Computed values

[PBEsol] orthorhombic CoB (Pnma, orthorhombic), (001) in-plane biaxial strain of -1.5%: V/N = 7 Å³/atom; vs experiment: unstrained CoB (Pnma): volume = 7.86 Å³/atom (diffraction)